DFT results

Task: estimate the DFT-PBE result for Al1 N5 Sc4 (C2/m, no. 12).
Answer: V/N 11.0 Å³ per atom

Task: estimate the optB88-vdW result for Pb1 S1 Te1 Zn1 (P4/mmm, no. 123).
Answer: D(E) averaged from about 0.2 eV below to about 0.2 eV above E_F 0.374 states/eV per atom and ⟨v_F⟩ 5.145 10⁵ m/s

When Li1 Nb1 O3 (R3c) is measured, the volume is 10.62 Å³/atom (diffraction).
Q: What does DFT-PBE give for Li1 Nb1 O3 (R3m, no. 160)?
A: The V/N is 12.7 Å³ per atom.

Q: What does DFT-PBEsol give for cubic perovskite SrHfO₃ (pressure: 2 GPa)?
A: The conduction-band effective mass is 0.46 m₀.

Q: What does DFT-PBE give for CeMg2Si2-type BaPd₂As₂?
A: The D(E) averaged from about 0.2 eV below to about 0.2 eV above E_F is 0.406 states/eV per atom.

Task: estimate the DFT (LDA) result for PbNi3S4 (Pmmm).
Answer: D(E) averaged from about 0.2 eV below to about 0.2 eV above E_F 0.474 states/eV per atom

Q: What does HSE06@PBE give for Cl3 Y1 (R3̄, no. 148) (pressure: 1 GPa)?
A: The calculated electronic band gap is 5.96 eV.

Q: What does GFN1-xTB (tight binding) give for cubic BAs (F4̄3m, no. 216) (biaxial ε_∥ = -1.6%, (001) plane)?
A: The energy relative to the unstrained structure is 7.056 meV/atom and the ⟨σ_∥⟩ (tension positive) is -5.542 GPa.

Q: What does RPBE give for C4 Mo1 W3 (Amm2, no. 38)?
A: The V/N is 10.6 Å³ per atom.

Task: estimate the DFT-PBEsol result for Hf2 S8 Ti1 Zr1 (I4̄, no. 82) (remark: doubtful).
Answer: conduction-band effective mass 0.41 m₀

Task: estimate the DFT-PBEsol result for Mg2ZnAs2 (I4/mmm).
Answer: D(E) averaged from about 0.2 eV below to about 0.2 eV above E_F 0.188 states/eV per atom

Experimentally, O2 Si1 (amorphous, fused quartz glass) has a density of 2.2 g/cm³ (293 K).
Q: What does DFT-PBE give for O2 Si1 (C2/c, no. 15)?
A: The a is 8.951 angstrom, the b-axis lattice constant is 5.002 angstrom, the c-axis length is 8.983 angstrom, the mass density is 2.141 g/cm3, the average nearest-neighbor distance is 1.631 angstrom and the lattice parameter β (conventional cell) is 112.0 deg.

Task: estimate the DFT-PBE result for HfZrGe2O8 (I-4) (+1.6% biaxial strain in the (001) plane).
Answer: V/N 10.9 Å³ per atom

Task: estimate the PET-OMat-S (machine-learned potential) result for Ta3CN2 (Amm2) (+2.4% uniaxial strain along [100], other dimensions held).
Answer: energy relative to the unstrained structure 13.00 meV/atom and tension-positive uniaxial stress 14.32 GPa

Task: estimate the DFT-PBEsol result for a sheet of GaTe.
Answer: in-plane ⟨Y_2D⟩ 58.89 N/m

Task: estimate the DFT-PBE result for WMo (Cmme) (-1.5% biaxial strain in the (001) plane).
Answer: D(E) averaged from about 0.2 eV below to about 0.2 eV above E_F 0.544 states/eV per atom, ⟨v_F⟩ 7.528 10⁵ m/s, energy relative to the unstrained structure 11.06 meV/atom and ⟨σ_∥⟩ (tension positive) -8.008 GPa